When a two-dimensional crystal of OPb (in-plane εxx = εyy = +0.5%) is calculated with HSE06@PBE, the computed E_gap is 3.63 eV.
When Te2GeO6 in P21/c (+3% uniaxial strain along [001]) is calculated with PBE0@PBE, the computed E_gap is 5.92 eV.
When rhombohedral AlN₄Y₃ in R-3m, no. 166 is calculated with hybrid DFT (HSE06), the computed E_gap is 1.35 eV.
When AlBNP in P-6m2 (-2.4% biaxial strain in the (0001) plane, other dimensions held) is calculated with DFT (r2SCAN), the computed E_gap is 0.85 eV.
We ran DFT (PBE) on rhombohedral AlN₄ScY₂ in R3m, no. 160 and found that its computed E_gap is 0.21 eV.
When monoclinic Al₃As₇Ga₄ in Cm, no. 8 (-2.4% (100) biaxial strain) is calculated with HSE06@PBE, the computed E_gap is 1.62 eV.
When hexagonal GaSeTeTl in P-6m2, no. 187 (-2.25% [1-100] uniaxial strain) is calculated with DFT (r2SCAN), the computed E_gap is 0.00 eV.
We ran DFT (r2SCAN) on rhombohedral CuO₆Sn₂Zn in R3, no. 146 (at 16 gigapascals) and found that its computed E_gap is 0.00 eV.
We ran DFT (r2SCAN) on orthorhombic BaHfO₆SrTi in Pmmm, no. 47 (+2% (100) biaxial strain) and found that its computed E_gap is 2.69 eV.
When galena (PbS) in Fm-3m, no. 225 is calculated with DFT (PBE), the computed E_gap is 0.44 eV. When it is measured, the band gap is 0.41 eV (bulk).
When half-Heusler FeNbSb is calculated with PBE0, the computed E_gap is 1.95 eV. Experiment gives it a band gap of 0.51 eV (at an unstated temperature, from high-temperature transport measurements).
When SrCd2As2 in P-3m1 is calculated with GW (G0W0@PBE), the computed E_gap is 0.73 eV.